Computed values

compound, space group, theory, bulk modulus [GPa], experiment
RbTlIn2I2Cl2, P2/m, optB88-vdW, 17, -
CuAg3Ga2Al2Te8, "C2, No. 5", PET-OMAD-S (machine-learned potential), 49, -
Mn3Co2Ge3, P63/mcm, MACE-MPA-0 (machine-learned potential), 116, -
GaB4As2P2Sb, P1, PET-OMAD-S (machine-learned potential), 121, -
B1 indium nitride, -, PBEsol, 179, bulk modulus 170 GPa
Ba2SrIn, "P4/mmm, No. 123", PBEsol, 15, -
Hf4NbC2N3, "Cm, No. 8", PET-MAD-S 1.6 (machine-learned potential), 214, -
Nb6PtGa, "I4/mmm, No. 139", PBEsol, 194, -
Ba3CaPt6Cu2, "R3m, No. 160", r²SCAN, 104, -
V3Zn3Al, "P6_3/m, No. 176", PET-OMAD-S (machine-learned potential), 135, -
Ru5AuGa6, "Immm, No. 71", PET-OMAD-S (machine-learned potential), 193, -
Cs2CaZn2Se4, "C2/m, No. 12", PET-OMAD-S+D3(BJ) (machine-learned potential), 33, -
Cd3Hg2SeTe4, Imm2, PBEsol, 43, -
Si6Ge5C, "P31m, No. 157", r²SCAN, 97, -
half-Heusler TiIrAs, -, PBEsol, 187, -
LaSc2NO2, "P-3m1, No. 164", PBEsol, 177, -
Zr10AlSnSb4, "I422, No. 97", PBEsol, 121, -
chalcopyrite silver aluminum telluride, -, PBEsol, 51, -
ZrTiAs2, "P-3m1, No. 164", r²SCAN, 125, -
CaLaCo4As4, "P4/mmm, No. 123", PET-OMat-S (machine-learned potential), 86, -
W2MoSe3STe2, "Cm, No. 8", PET-OMAD-S+D3(BJ) (machine-learned potential), 74, -
MgZrZnSn, "P-1, No. 2", r²SCAN, 86, -
Ce2PtRh5B2, I4/mmm, SevenNet-0 (machine-learned potential), 190, -
Sb2Te2Se3, "C2/m, No. 12", rev-vdW-DF2, 16, -